First-principles data

intermetallic Ti5Ir [C2/m] | HSE12+SOC | near-Fermi-level density of states (DOS, window half-width ≈ 0.2 eV) 0.819 states/eV per atom
Mg3Zn3S4Se2 [P3m1], +2% axial strain along [1-100] at fixed cross-section | HSE06 | effective mass of electrons 0.21 mₑ
WC-type zirconium monotelluride, +2.4% [11-20] uniaxial strain | LDA | calculated energy gap 0.00 eV
HoNi3B2 (holmium nickel boride) [P6/mmm] | HISS (remark: not the ground state) | calculated energy gap 0.00 eV
IrCu2Te6 [P-31m] | SevenNet-0 (machine-learned potential) | V/N 24.4 Å^3/atom
hafnium germanate [I-4m2] | HSE06 | V/N 12.2 Å^3/atom; vs lab value: HfGeO4 (I41/a): volume = 10.34 Å³/atom (diffraction)
GeFe2O4 [Fd-3m] | LDA | net magnetization 1.14 Bohr magnetons per atom
manganese tetraboride [Pnnm], +0.75% [100] uniaxial strain | r²SCAN | reflectivity R(λ = 589 nm) 39.70 % | refractive index n (λ = 589 nm) 3.831 | Im(ñ) at 589 nm 1.440 | refractive index n (λ = 193 nm) 2.096 | Im(ñ) at 193 nm 1.929